Simulation summary

When ScInSe₂ (space group R3̄m, rhombohedral) is calculated with mTASK, the computed band gap is 0.67 eV.
When Li₄Zn₄AsP₃ (space group Cm, monoclinic) is calculated with DFT-HSE06, the computed band gap is 1.82 eV.
When Zr₄TiGa (space group P4/mmm, tetragonal) is calculated with r²SCAN+rVV10+SOC, the computed band gap is 0.00 eV.
When InSbS4 (space group P2/m) (-1% uniaxial strain along [010]) is calculated with r²SCAN0, the computed band gap is 2.01 eV.
We ran DFT-HSE06 on GaAl2N3 (space group P63mc) and found that its computed band gap is 4.63 eV. Measurements on GaAl2N3 (alloy, P63mc) find a band gap of 4.87 eV (film, optical transmittance and reflectance).
When zinc-blende SiGe is calculated with DFT-HSE06, the computed band gap is 1.13 eV. Experiment gives Si0.5Ge0.5 (alloy, amorphous) an optical gap of 1.43 eV (film, hydrogenated a-Si,Ge:H, about 50 at.% Ge, magnetron sputtered, Tauc plot).
We ran r²SCAN+rVV10 on Ni₃S (space group Cmcm, orthorhombic) (+3% biaxial strain in the (001) plane) and found that its computed band gap is 0.00 eV.
We ran PBEsol+D3(BJ) on KRbMg₃GeP₄ (space group P2, monoclinic) and found that its computed band gap is 0.80 eV.
When Pd₂In (space group Fd3̄m, cubic) is calculated with optB88-vdW, the computed band gap is 0.00 eV.
When B₄As₃P (space group Cm, monoclinic) is calculated with DFT-PBEsol, the computed band gap is 0.93 eV.
We ran DFT-HSE06 on Ti3Cu2Pd (space group P4/mmm) and found that its computed band gap is 0.00 eV.
When AuPd (space group P3m1, trigonal) is calculated with rev-vdW-DF2, the computed band gap is 0.00 eV.
When Lu₂Sc₃In₂N₇ (space group R3m, rhombohedral) is calculated with rVV10, the computed band gap is 0.59 eV.
When ScZrN₂ (space group P4/mmm, tetragonal) (-0.5% uniaxial strain along [110]) is calculated with DFT-r2SCAN, the computed band gap is 0.00 eV.
When RbScSe₂ (space group P3̄m1, trigonal) (on the lattice of KScSe2) is calculated with LDA+SOC, the computed band gap is 1.14 eV.
When Y₃Mg₂In (space group P4/mmm, tetragonal) (on the lattice of Y3Ag2In) is calculated with DFT-HSE06, the computed band gap is 0.00 eV.